We ran r2SCAN on Rb2LiLaBr6 (Fm-3m) and found that its volume is 35 Å³ per atom.

When Ag3Cr2F12 (P-3) is calculated with r²SCAN+U, the magnetic moment is 0.2 μB per atom.

When CuIn2Br3 (Cmcm) is calculated with HSE06, the calculated band gap is 2.0 eV.

We ran r2SCAN on post-perovskite NaMgF3 and found that its formation energy is -3.5 eV per atom. Measurements on NaMgF3 (Pnma) find a formation enthalpy of -1716 kJ/mol, or -3.557 eV/atom (298 K).

When Mn2Co2N (P4/mmm) is calculated with r2SCAN, the density is 7.04 g/cm³, the cohesive energy is 4.34 eV/atom and the states at Fermi level is 0.46 per eV per atom.

When MgRh6Sb4 (P-6m2) is calculated with r2SCAN, the volume is 18 Å³ per atom.

When WCoSi (P4122) (no spin) is calculated with r2SCAN, the bulk modulus is 302 GPa.

We ran r²SCAN+rVV10 on hexagonal Y2O2S and found that its bulk modulus is 130 GPa.